Calculated properties

CsMgAs (space group P4/nmm) / rSCAN / atomic volume 31.2 A^3/atom
PbSnGe3Si3 (space group Pm, #6) / DFT-LDA / atomic volume 23.8 A^3/atom
ordered Ca0.25Sr0.75S (space group P4/mmm, #123) / DFT-LDA / atomic volume 24.9 A^3/atom
MgGe2Zn4O7 (space group R3m) / DFT (PBEsol) / atomic volume 12.8 A^3/atom
ZnCuHfSc (space group P4mm, #99) / AM05 / atomic volume 17.1 A^3/atom
ordered ScSb0.5As0.5 (space group P4/mmm, #123) / DFT-LDA / atomic volume 21.5 A^3/atom
SO2 (space group P212121) / DFT-LDA / atomic volume 14.5 A^3/atom; vs experimental value: SO2 (Aea2): volume = 18.45 Å³/atom (143 K, diffraction)
H3F2 (space group P1), at 4.5 GPa / r2SCAN+D3(BJ) / atomic volume 7.7 A^3/atom
ZrTiZn10 (space group C2/m) / HISS / atomic volume 15.4 A^3/atom
ZnCuRhMg (space group Pmmm, #47) / HISS / atomic volume 13.8 A^3/atom
Sr4As2BrI (space group R-3m, #166) / r2SCAN meta-GGA / atomic volume 34.7 A^3/atom
Mg2BaN2 (space group P-3m1, #164) / PET-OMat-S+D3(BJ) (machine-learned potential) / atomic volume 15.7 A^3/atom
Al3Os2Ca (space group P4/mmm, #123) / DFT-LDA / atomic volume 16.0 A^3/atom
wurtzite CdTe (space group P63mc, #186) / Stillinger-Weber (force field) / atomic volume 34.4 A^3/atom; vs experimental value: CdTe (F-43m): volume = 34.01 Å³/atom (diffraction)
Ga2AgNaS4 (space group I-42m, #121) / DFT (PBEsol) / atomic volume 21.7 A^3/atom
IrMn3Hf2 (space group R-3m, #166), ε_biax = -2% in the (11-20) plane / HSE06 hybrid DFT (remark: not the ground state) / atomic volume 16.4 A^3/atom
AuV2 (space group C2/m, #12), under uniaxial strain of -0.8% in the [001] direction / r2SCAN meta-GGA / atomic volume 14.6 A^3/atom
ordered Sn0.4Si0.6 (space group C2/m, #12) / GFN1-xTB (tight binding) / atomic volume 25.3 A^3/atom
LaSrN4 (space group C2, #5) / r2SCAN meta-GGA / atomic volume 15.0 A^3/atom
AgCuSc2 (space group P4/mmm, #123) / OFR2 / atomic volume 18.1 A^3/atom
La4SiGeS2 (space group I-4m2, #119) / r2SCAN meta-GGA / atomic volume 28.3 A^3/atom
SrCO3 (space group R3m, #160), under uniaxial strain of +1% in the [1-100] direction / BEEF-vdW / atomic volume 13.8 A^3/atom; vs experimental value: unstrained SrCO3 (Pnma): volume = 12.84 Å³/atom (diffraction)
ZnMg5S2Te4 (space group P3m1, #156), ε_biax = -1.2% in the (0001) plane / DFT (PBEsol) / atomic volume 28.2 A^3/atom
CsRb2MgCl5 (space group Immm) / DFT-LDA / atomic volume 29.4 A^3/atom